DFT results

Task: estimate the vdW-DF-cx result for PtGe (space group P63mc).
Answer: volume per atom 17 Å3/atom
Measurements on PtGe (Pnma) find a volume of 16.08 Å³/atom (diffraction).

Task: estimate the PET-OMat-S (machine-learned potential) result for Fe3Co3Ni2 (space group Pmmm) (at 4 GPa).
Answer: volume per atom 11 Å3/atom

Task: estimate the GGA-PBEsol result for rhombohedral divanadium trioxide (space group R-3m).
Answer: volume per atom 18 Å3/atom
Experiment gives V2O3 (R-3c) a volume of 9.91 Å³/atom (diffraction).

Task: estimate the GGA-PBEsol result for orthorhombic GeSi<sub>4</sub>C<sub>5</sub> (space group Imm2).
Answer: volume per atom 11 Å3/atom

Q: What does MACE-MPA-0 (machine-learned potential) give for trigonal Ta<sub>2</sub>SrBa<sub>3</sub>O<sub>9</sub> (space group P-3m1)?
A: The volume per atom is 16 Å3/atom.
Experiment gives Ta2SrBa3O9 (P63/mmc) a volume of 16.34 Å³/atom (diffraction).

Q: What does PET-OMat-S (machine-learned potential) give for rhombohedral InAlPAs (space group R3m) (-0.8% biaxial strain in the (11-20) plane)?
A: The volume per atom is 25 Å3/atom.

Task: estimate the SevenNet-0 (machine-learned potential) result for orthorhombic NbBiSr<sub>2</sub>O<sub>6</sub> (space group Pmm2).
Answer: volume per atom 18 Å3/atom

Task: estimate the SevenNet-0+D3(BJ) (machine-learned potential) result for monoclinic As<sub>2</sub>Sb<sub>2</sub>SeTe<sub>5</sub> (space group Pm) (-0.5% biaxial strain in the (001) plane).
Answer: volume per atom 28 Å3/atom

Q: What does GGA-PBEsol give for rhombohedral manganese monoselenide (space group R-3m)?
A: The volume per atom is 19 Å3/atom.
Measurements on MnSe (P63mc) find a volume of 24.70 Å³/atom (diffraction).

Q: What does PBE+D3 give for monoclinic SrBaAs<sub>4</sub>O<sub>12</sub> (space group P2/m)?
A: The volume per atom is 14 Å3/atom.

Task: estimate the GGA-PBE result for HfZrO4 (space group Pc) (+1% uniaxial strain along [010]).
Answer: volume per atom 12 Å3/atom

Q: What does GGA-PBEsol give for monoclinic Mo<sub>5</sub>ZrN<sub>6</sub> (space group C2/m)?
A: The volume per atom is 10 Å3/atom.

Task: estimate the GGA-PBEsol result for Ba2PbSnO6 (space group P4/mmm).
Answer: volume per atom 15 Å3/atom

Q: What does MACE-MPA-0 (machine-learned potential) give for trigonal Ti<sub>3</sub>GeO<sub>8</sub> (space group P3m1) (-1% biaxial strain in the (11-20) plane) (remark: doubtful: the cells may differ in a second way, such as a distortion that only some of them made, so their differences needn't come from the stated change)?
A: The volume per atom is 23 Å3/atom.

Task: estimate the GGA-PBE result for chalcostibite copper antimony disulphide (+1.6% biaxial strain in the (001) plane).
Answer: volume per atom 22 Å3/atom
As measured, unstrained CuSbS2 (Pnma) has a volume of 20.69 Å³/atom (diffraction).

Q: What does GGA-PBE give for orthorhombic MoLaP<sub>3</sub> (space group Ama2) (at 4 GPa)?
A: The volume per atom is 19 Å3/atom.

Task: estimate the BLYP result for tetragonal Al<sub>2</sub>CuRh (space group P4mm) (+2% biaxial strain in the (001) plane).
Answer: volume per atom 15 Å3/atom

Task: estimate the GGA-PBEsol result for orthorhombic Ni<sub>4</sub>CoSi<sub>10</sub> (space group Immm) (+2.4% biaxial strain in the (001) plane).
Answer: volume per atom 13 Å3/atom

Q: What does DFT-LDA give for tetragonal Ga<sub>5</sub>P<sub>2</sub>As<sub>3</sub> (space group I-4m2)?
A: The volume per atom is 21 Å3/atom.

Q: What does MACE-MPA-0 (machine-learned potential) give for rhombohedral Al<sub>2</sub>GaYO<sub>6</sub> (space group R32)?
A: The volume per atom is 10 Å3/atom.

Task: estimate the PET-OMat-S (machine-learned potential) result for rutile vanadium(IV) oxide (-2.4% biaxial strain in the (110) plane) (remark: doubtful: it relaxed to a cell whose proportions differ from the given one's by over 8%).
Answer: volume per atom 10 Å3/atom
When unstrained VO2 (P42/mnm) is measured, the volume is 9.77 Å³/atom (diffraction).

Task: estimate the GGA-PBE result for cubic ZnMn (space group Pm-3m).
Answer: volume per atom 13 Å3/atom
In the lab, ZnMn (Pm-3m) shows a volume of 14.47 Å³/atom (diffraction).

Task: estimate the DFT-LDA result for monoclinic SnTiSe<sub>4</sub> (space group P2/m) (-3% biaxial strain in the (100) plane).
Answer: volume per atom 22 Å3/atom

Q: What does PET-OMat-S (machine-learned potential) give for YCr5Fe7 (space group Imm2)?
A: The volume per atom is 12 Å3/atom.

Task: estimate the GGA-PBEsol result for triclinic silicon(IV) oxide (space group P1) (-1% biaxial strain in the (001) plane).
Answer: volume per atom 17 Å3/atom
Experimentally, unstrained SiO2 (P1) has a volume of 14.74 Å³/atom (diffraction).

Q: What does GGA-PBEsol give for trigonal GeZn<sub>2</sub>O<sub>3</sub> (space group P3m1)?
A: The volume per atom is 13 Å3/atom.

Q: What does GGA-PBEsol give for TiVO4 (space group P-421m) (-1.5% biaxial strain in the (100) plane)?
A: The volume per atom is 10 Å3/atom.

Q: What does GGA-PBEsol give for tetragonal lead zirconate titanate 50/50 (space group P4mm)?
A: The volume per atom is 14 Å3/atom.

Task: estimate the GGA-PBEsol result for rhombohedral Cd<sub>2</sub>SeTe (space group R-3m).
Answer: volume per atom 25 Å3/atom

Task: estimate the r2SCAN meta-GGA result for orthorhombic NbV<sub>2</sub>C<sub>2</sub>Sn (space group Imm2) (at 3 GPa).
Answer: volume per atom 15 Å3/atom

Q: What does r2SCAN meta-GGA give for PbHgS2 (space group P3m1) (remark: doubtful)?
A: The volume per atom is 31 Å3/atom.

Task: estimate the GGA-PBEsol result for SnSi6C7 (space group R3m) (-1.5% uniaxial strain along [0001]).
Answer: volume per atom 11 Å3/atom